DFT results

[r2SCAN] Zr6CoAs2 in P-62m: volume = 19.4 Å³/atom
[PBEsol] W₂CuAl₅ in P4/mmm, #123: volume = 14.4 Å³/atom
[r²SCANh] Ga16Mo7O42(SO6) in Fmmm: volume = 10.1 Å³/atom
[r²SCANh] Ba2YInSe5 in Cmc21: volume = 30.4 Å³/atom [observed: volume 29.37 Å³/atom (153 K, diffraction)]
[r2SCAN] CsAlO2 in Fd-3m: volume = 16.8 Å³/atom [observed: volume 16.60 Å³/atom (diffraction)]
[r2SCAN] CdAl4Sb4S in Cm: volume = 28.5 Å³/atom
[r2SCAN] Mg₂MnIr₅B₂ in P4/mbm, #127: volume = 12.9 Å³/atom
[r2SCAN] Ra₃CaO₄ in C2/m, #12: volume = 20.9 Å³/atom
[HSE06] ordered Ba₁.₇₅Ca₀.₂₅NbVO₆ in P1, #1: volume = 13.0 Å³/atom
[r2SCAN] L12 HfIr₃: volume = 15.3 Å³/atom [observed: volume 15.23 Å³/atom (diffraction)]
[r2SCAN] half-Heusler TmAuSn: volume = 24.2 Å³/atom [observed: volume 23.86 Å³/atom (diffraction)]
[r2SCAN] ScMo in Pmma, #51: volume = 18.6 Å³/atom
[r2SCAN] Cd₂OS in I-42d, #122: volume = 20.3 Å³/atom
[r2SCAN] MgPd in P4/mmm, #123: volume = 15.7 Å³/atom [observed: MgPd (Pm-3m): volume 15.19 Å³/atom (diffraction)]
[r2SCAN] ErSi in Pnma, #62: volume = 20.8 Å³/atom [observed: ErSi (Cmcm): volume 20.52 Å³/atom (diffraction)]
[r2SCAN] CdAlAsSe in R3m, #160: volume = 25.3 Å³/atom
[optB86b-vdW] Sb₂TeS₂ in R-3m, #166: volume = 27.0 Å³/atom
[r²SCAN+U] Ca₃WO₆ in P2₁/c, #14: volume = 12.8 Å³/atom [observed: volume 12.91 Å³/atom (diffraction)]
[HSEsol] LiSr₄B₃N₆ in Im-3m, #229: volume = 14.3 Å³/atom [observed: volume 14.80 Å³/atom (diffraction)]
[r2SCAN] LaAgF₄ in P4/mmm, #123: volume = 15.9 Å³/atom
[r²SCAN+rVV10] Rb₂GeTeO₆ in R3, #146: volume = 15.2 Å³/atom
[r2SCAN] YRhSb in Pnma, #62, NSP calculation: volume = 21.2 Å³/atom
[r²SCANh] Mg₁₆Zn₁₆SeS₃₁ in Imm2, #44: volume = 21.2 Å³/atom
[r²SCAN+rVV10] Ag₂HgGeSeS₃ in P1, #1: volume = 23.1 Å³/atom
[r2SCAN] CsIrO₄ in I4₁/a, #88: volume = 21.5 Å³/atom
[r2SCAN] Cs₈Cd₇In₈WF₄₈ in Cm, #8: volume = 18.1 Å³/atom
[r²SCAN+U] In₇V₈MoO₂₈ in P1, #1: volume = 13.4 Å³/atom
[r²SCANh] IrGa₃ in P4₂/n, #86: volume = 17.0 Å³/atom
[r2SCAN] γ-LiBO₂: volume = 7.1 Å³/atom [observed: LiBO2 (P21/c): volume 9.26 Å³/atom (diffraction)]
[r2SCAN] Cu₂GeSe₂S in Imm2, #44: volume = 20.4 Å³/atom
[r2SCAN] Zr₂O in Pbcn, #60: volume = 15.9 Å³/atom
[r2SCAN] FeSbTe in P2₁/c, #14, NSP calculation: volume = 20.5 Å³/atom